- UGeS [I4/mmm]: MACE-MPA-0 (machine-learned potential) atomic volume 19.8 A^3/atom [experiment: UGeS (P4/nmm): volume = 20.11 Å³/atom (diffraction)]
- Hf3Cu [No. 123]: AM05 atomic volume 18.8 A^3/atom
- double perovskite Ba2CdWO6: SevenNet-l3i5 (machine-learned potential) atomic volume 15.3 A^3/atom
- CO2 [No. 205]: PET-OMAD-S+D3(BJ) (machine-learned potential) atomic volume 14.7 A^3/atom [experiment: volume = 14.82 Å³/atom (150 K, diffraction)]
- Ir3Co [I4/mmm], +2% uniaxial strain along [001]: LDA (remark: doubtful) atomic volume 13.0 A^3/atom
- LaRuAuGa2 [No. 129]: r2SCAN atomic volume 20.0 A^3/atom
- Ir2TiGa [No. 225]: HSE06 atomic volume 14.3 A^3/atom
- Zr2AgNiCu2In2 [P-4m2]: r2SCAN+rVV10 atomic volume 16.6 A^3/atom
- In2Al5P5Sb2 [R3m], -1.5% uniaxial strain along [11-20]: HSE06 atomic volume 24.1 A^3/atom
- Cd7STe6 [R3m]: HSE06 atomic volume 33.8 A^3/atom
- monoclinic Cu2GeS3 [Cc]: PBEsol atomic volume 17.9 A^3/atom
- Sn2ZnN [No. 194]: MS0 atomic volume 17.6 A^3/atom
- Zn5SeTe4 [I-4m2]: CAM-B3LYP atomic volume 27.8 A^3/atom
- Pb3O4 [No. 55], at 9 GPa: PBEsol atomic volume 14.7 A^3/atom [experiment: Pb3O4 (P42/mbc) at ambient pressure: volume = 18.20 Å³/atom (293 K, diffraction)]
- Sn2TiS4Se2 [No. 156]: HSE06+D3 atomic volume 23.2 A^3/atom
- SiS2 [P6322]: r2SCAN+rVV10 atomic volume 27.8 A^3/atom [experiment: SiS2 (I-42d): volume = 21.34 Å³/atom (diffraction)]
- B2PAs [No. 156], +1.2% biaxial strain in the (0001) plane: PET-OMat-S (machine-learned potential) atomic volume 13.2 A^3/atom
- V2MoFe [No. 225]: r2SCAN+rVV10 atomic volume 12.8 A^3/atom
- Mg2Hg6S5Se3 [No. 156], +2.4% biaxial strain in the (11-20) plane: MACE-MPA-0+D3(BJ) (machine-learned potential) atomic volume 27.0 A^3/atom
- SrAu2GeS2Se2 [P21212], P21212 order with 54% unlike pairs: SevenNet-0 (machine-learned potential) atomic volume 26.8 A^3/atom
- TiNi3 [No. 59], at 10 GPa: MS-PBEl atomic volume 11.0 A^3/atom [experiment: TiNi3 (P63/mmc) at ambient pressure: volume = 11.67 Å³/atom (diffraction)]
- ZnGa2SnO6 [No. 146], +2% uniaxial strain along [11-20]: PET-MAD-S 1.6 (machine-learned potential) atomic volume 10.5 A^3/atom
- CsPdC2N2Br [No. 139], at 8 GPa: HSE06 atomic volume 20.5 A^3/atom
- In6AlN7 [No. 139]: PET-OMat-S (machine-learned potential) atomic volume 12.5 A^3/atom
- Ti2RuFeO6 [No. 8]: MACE-MPA-0 (machine-learned potential) (remark: doubtful: it relaxed to a cell whose proportions differ from the given one's by over 8%) atomic volume 14.8 A^3/atom
- KScRu2O6 [No. 123], at 3 GPa: PBEsol atomic volume 11.1 A^3/atom
- Hf2ReS3Se3 [No. 8]: r2SCAN+rVV10 atomic volume 21.8 A^3/atom
- TaWIrRh5 [Amm2]: PET-OMat-S (machine-learned potential) atomic volume 14.6 A^3/atom
- Ba2Sr2SiGe [No. 115]: HSE12s atomic volume 40.5 A^3/atom
- CsRbPb2Br6 [No. 123]: HSE06 atomic volume 42.1 A^3/atom
- Co3Ga [No. 63]: PET-OMat-S (machine-learned potential) atomic volume 11.5 A^3/atom
- FeCoNi6 [No. 63], -0.5% biaxial strain in the (010) plane: MACE-MPA-0 (machine-learned potential) atomic volume 11.0 A^3/atom